Simulation summary

- In₂GaAlS₆ in R3, #146: MACE-MPA-0 (machine-learned potential) (remark: without LO-TO splitting) maximum zone-center phonon frequency (no LO-TO splitting) 331 cm^-1
- ScAl₅N₆ in C2/m, #12, uniaxial strain ε = +2% along [010]: DFT-PBEsol (remark: without LO-TO splitting) maximum zone-center phonon frequency (no LO-TO splitting) 741 cm^-1
- rock-salt PbTe in Fm-3m, +1.5% uniaxial strain along [111], other dimensions held: CHGNet 0.3.0 (machine-learned potential) (remark: without LO-TO splitting) maximum zone-center phonon frequency (no LO-TO splitting) 34 cm^-1; vs experiment: unstrained PbTe (rocksalt, Fm-3m): highest zone-centre phonon = 31.46 cm⁻¹ (296 K, inelastic neutron scattering)
- α-Zr in P63/mmc: SevenNet-0 (machine-learned potential) (remark: without LO-TO splitting) maximum zone-center phonon frequency (no LO-TO splitting) 100 cm^-1
- CdS in P63/mmc: DFT-PBEsol (remark: without LO-TO splitting) maximum zone-center phonon frequency (no LO-TO splitting) 264 cm^-1; vs experiment: CdS (F-43m): highest zone-centre phonon = 246 cm⁻¹ (film, 4.1 nm, 100 K, in situ resonant Raman)
- GeSiO₄ in Cmmm, #65, (001) plane strained biaxially by +0.75%: PET-OMat-S (machine-learned potential) (remark: without LO-TO splitting) maximum zone-center phonon frequency (no LO-TO splitting) 826 cm^-1
- Li₂TiMoO₆ in P4/mmm, #123: DFT-PBE (remark: without LO-TO splitting) maximum zone-center phonon frequency (no LO-TO splitting) 823 cm^-1
- Fe₂Co₃Au₃ in P4mm, #99: EAM (force field) (remark: doubtful: it relaxed to a cell whose proportions differ from the given one's by over 8%; without LO-TO splitting) maximum zone-center phonon frequency (no LO-TO splitting) 264 cm^-1
- B20 cobalt monogermanide, 8 GPa: DFT-r2SCAN (remark: without LO-TO splitting) maximum zone-center phonon frequency (no LO-TO splitting) 317 cm^-1
- InGaSSe in P-6m2, +1.5% biaxial strain in the (0001) plane: PET-OMAD-S+D3(BJ) (machine-learned potential) (remark: without LO-TO splitting) maximum zone-center phonon frequency (no LO-TO splitting) 315 cm^-1
- CaAuNiP₂ in I4̄m2, #119: MACE-MPA-0 (machine-learned potential) (remark: without LO-TO splitting) maximum zone-center phonon frequency (no LO-TO splitting) 350 cm^-1
- MnMg₂In in Fm3̄m, #225: DFT-PBE (remark: without LO-TO splitting) maximum zone-center phonon frequency (no LO-TO splitting) 216 cm^-1
- elemental selenium (Se) in P3₁21, #152, (0001) plane strained biaxially by +1.5%: r2SCAN+rVV10 (remark: without LO-TO splitting) maximum zone-center phonon frequency (no LO-TO splitting) 235 cm^-1; vs experiment: unstrained Se (P3221): highest zone-centre phonon = 237 cm⁻¹ (Raman-active A1 mode)
- HgIn in R-3m: DFT-PBEsol (remark: without LO-TO splitting) maximum zone-center phonon frequency (no LO-TO splitting) 130 cm^-1
- lonsdaleite-type elemental tin: MACE-MPA-0 (machine-learned potential) (remark: without LO-TO splitting) maximum zone-center phonon frequency (no LO-TO splitting) 164 cm^-1; vs experiment: Sn (beta-Sn, body-centred tetragonal, I41/amd): highest zone-centre phonon = 125.1 cm⁻¹ (300 K, Raman scattering)
- Al2NP in P3m1: DFT (LDA) (remark: without LO-TO splitting) maximum zone-center phonon frequency (no LO-TO splitting) 652 cm^-1